Calculated properties

rutile-type silicon(IV) oxide, sheared by +0.75% between the [110] and [001] axes by DFT-PBEsol => theoretical E_gap 5.32 eV; vs observed: unstrained SiO2 (P42/mnm): optical gap = 8.75 eV (single crystal, 290 K, optical absorption threshold)
Sn3S4Se2 [P3m1] by PBE0@PBE => theoretical E_gap 2.19 eV
anatase-type tin(IV) oxide [I41/amd] by GW (G0W0@PBE) => theoretical E_gap 2.69 eV; vs observed: SnO2 (phase not stated): band gap = 3.5 eV (before swift heavy ion irradiation)
Pb2MgSeTe2 [P-3m1], in the Pb2CdSeTe2 lattice by DFT-PBE => theoretical E_gap 0.56 eV
GeHfO4 [Cmmm] by PBE0@PBE => theoretical E_gap 4.17 eV
Pb4Sn3Te7 [C2/m] by HSE06@PBE => theoretical E_gap 0.65 eV
Pb3ZnSe4 [R-3m] by DFT-PBEsol => theoretical E_gap 0.00 eV
TaW3Si8 [I4/mmm], +3% uniaxial strain along [001], other dimensions held by DFT-PBEsol => theoretical E_gap 0.00 eV
AlN [Fm-3m], -4.5% biaxial strain in the (110) plane, other dimensions held by DFT-r2SCAN (remark: doubtful) => theoretical E_gap 4.72 eV; vs observed: unstrained AlN (2H, P63mc): band gap = 6.2 eV (300 K)
BaI2 (barium diiodide) [P-62m] by revPBE => theoretical E_gap 3.02 eV
Ge2Si3C5 [P3m1] by HSE06@PBE => theoretical E_gap 2.73 eV
Na2TiWO6 [R3], under uniaxial strain of -1.5% in the [11-20] direction by GLLB-SC => theoretical E_gap 3.95 eV
GeTe (germanium(II) telluride), 2D sheet by HSE03 => theoretical E_gap 0.74 eV
ScVAs2Br2 [Pm], +1.5% [010] uniaxial strain, lateral dimensions fixed by PBE+D3(BJ) => theoretical E_gap 0.62 eV
Y2InN3 [P-3m1], +2% [0001] uniaxial strain, lateral dimensions fixed by DFT (LDA) => theoretical E_gap 0.50 eV
RuCuAl [I4mm] by LAK => theoretical E_gap 0.00 eV
Sr2ZrSnO6 [P4/mmm], pressurized to 3 GPa by GW (G0W0@PBE) => theoretical E_gap 4.20 eV
zinc-blende ZnS [F-43m], +1% biaxial strain in the (111) plane by DFT-HSE06 => theoretical E_gap 2.81 eV; vs observed: unstrained ZnS (zincblende, F-43m): band gap = 3.85 eV (19 K, measured value quoted from literature)
As2S3 (arsenious sulfide), 2D sheet by rSCAN => theoretical E_gap 2.25 eV
LaBr2 (lanthanum(II) bromide), 2D sheet, biaxial strain ε∥ = +1% by r2SCAN+D3(BJ) => theoretical E_gap 0.00 eV
Pb3HfSn2O9 [Cmmm] by BLYP => theoretical E_gap 1.30 eV
MgCd2MnS4 [Pm] by DFT-HSE06 => theoretical E_gap 2.53 eV
In3Ga2AlP6 [Cm], +2% [100] uniaxial strain, lateral dimensions fixed by PBE0@PBE => theoretical E_gap 2.17 eV
cubic perovskite CsCaBr3 [Pm-3m] by GW (G0W0@LDA) => theoretical E_gap 6.42 eV